First-principles data

formula, space group, system, functional, remark, result, experimental value
dhcp Co, -, -, LDA, -, N(E) within ~0.2 eV of EF 1.012 states/eV per atom; average Fermi velocity 2.892 10⁵ m/s; degree of spin polarisation around EF -50.65 %; largest local magnetic moment (spin contribution) 1.533 μ_B; energy difference ΔE with respect to the I4/mmm phase -127.7 meV per atom, "Co (phase not stated): ordered moment = 1.71 μB (for Co, net of 3d and 4s parts, neutron diffraction)"
AlRbPBr, #9, +1.5% biaxial strain in the (100) plane, PBEsol, -, electron effective mass m* 0.29 mₑ, -
Cu2Na2TeO6, #12, -, PBE0, -, theoretical energy band gap 4.58 eV, -
PtPdSi2 (platinum palladium silicide), #31, at 3 GPa, r²SCAN, -, theoretical energy band gap 0.00 eV, -
intermetallic YVCoAu, #38, at 10 GPa, PBE, -, volume per atom 17.3 Å³/atom, -
ordered FeSn0.5Si0.5, #187, -, PBE, -, net spin moment 0.65 μ_B/atom, -
pyrite-type SnO2, Pa-3, at 6 GPa, PBEsol+D3, doubtful, mh* (harmonic average over directions) 2.352 mₑ, -
intermetallic CsSr4, #166, -, r²SCAN, -, N(E) within ~0.2 eV of EF 1.347 states/eV per atom, -
intermetallic RhCo, #166, +2% uniaxial strain along [1-100], TPSS, -, N(E) within ~0.2 eV of EF 1.406 states/eV per atom; average Fermi velocity 3.687 10⁵ m/s; degree of spin polarisation around EF -29.72 %; largest local magnetic moment (spin contribution) 1.844 μ_B, -
WMoSe4, -, "sheet, +2.4% uniaxial strain along a shortest lattice vector, other dimensions held", Stillinger-Weber (force field), without LO-TO splitting, top zone-centre optical mode 392 cm^-1, -
sinoite (Si2N2O), -, +1% uniaxial strain along [001], GLLB-SC, -, theoretical minimum direct band gap 7.787 eV, -
Lu, P63/mmc, -2.25% uniaxial strain along [0001], PBE, -, lowest optical-branch frequency at the BZ center (negative for an imaginary mode) 72.99 cm^-1, -
Sn3N4 (tin nitride), #220, -, optB86b-vdW, -, theoretical energy band gap 0.23 eV, "Sn3N4 (Fd-3m): band gap = 1.6 eV (powder, soft X-ray absorption and emission spectroscopy)"
intermetallic TiMoCo4, #216, "+1.5% uniaxial strain along [111], other dimensions held", MACE-MPA-0 (machine-learned potential), -, E_strain 2.101 meV per atom; longitudinal stress in uniaxial tension (+) or compression (−) 3.511 GPa, -
Bi2Se2Te, -, "nanosheet, -2% biaxial strain in its plane", MACE-MPA-0+D3(BJ) (machine-learned potential), -, lowest optical-branch frequency at the BZ center (negative for an imaginary mode) 40.81 cm^-1, -
intermetallic MnCu, #166, -, PBEsol, doubtful, volume per atom 10.9 Å³/atom, -
AlTaO4, Pc, -, LDA, without LO-TO splitting, top zone-centre optical mode 872 cm^-1, -
In3AlPAs3, P3m1, -, GFN1-xTB (tight binding), -, volume per atom 25.6 Å³/atom, -
rock-salt RbBr, -, at 2 GPa, MACE-MPA-0+D3(BJ) (machine-learned potential), -, volume per atom 36.0 Å³/atom, RbBr (Fm-3m) at ambient pressure: volume = 40.65 Å³/atom (diffraction)
CdMgTe2, P3m1, -0.8% biaxial strain in the (0001) plane, PBE+D3(BJ), -, volume per atom 33.3 Å³/atom, -
Mg2SiO4, #164, started as C2/m, PBE+D4, doubtful: it includes the strain energy of another functional's geometry, energy difference ΔE with respect to the Pnma phase 274.2 meV per atom, -
intermetallic TaWMo, #42, -, PBE, -, N(E) within ~0.2 eV of EF 0.493 states/eV per atom; average Fermi velocity 7.450 10⁵ m/s, -
SrSnO3, R-3, on the lattice of CdSnO3, PBEsol, -, static dielectric constant ε0 9.0, unstrained SrSnO3 (Pnma): static permittivity = 12 (ceramic)
Ge9Si7, Pm, +1.2% biaxial strain in the (100) plane, HSE06@PBE, -, theoretical minimum direct band gap 0.670 eV, -
ordered Si0.375Ge0.625, #215, -, PW91, -, isotropic shear modulus μ (Hill approximation) 53.48 GPa; Young's modulus (Voigt–Reuss–Hill average) 128.7 GPa; c11 126.4 GPa; c12 45.10 GPa; c44 64.26 GPa, -
intermetallic Li2InBi, #225, at 2 GPa, PET-OMat-S (machine-learned potential), -, bulk modulus B 43 GPa, -
alpha-quartz SiO2, P3121, +2% biaxial strain in the (0001) plane, HSE06@PBE, -, theoretical minimum direct band gap 7.740 eV, "unstrained SiO2 (P42/mnm): optical gap = 8.75 eV (single crystal, 290 K, optical absorption threshold)"
Y2GaBSb4, #6, -, TPSS, -, N(E) within ~0.2 eV of EF 0.299 states/eV per atom, -
Pb2Si3C3Sn2, #156, -, WC, -, N(E) within ~0.2 eV of EF 0.323 states/eV per atom, -
MoGeSi, Cm, -, MACE-MPA-0 (machine-learned potential), -, bulk modulus B 189 GPa, -
ordered Sn0.125Ge0.875, #38, +1% uniaxial strain along [100], PET-OMAD-S (machine-learned potential), -, volume per atom 24.4 Å³/atom, -
ordered HfSe0.5Te1.5, #156, -, optB88-vdW, -, volume per atom 30.3 Å³/atom, -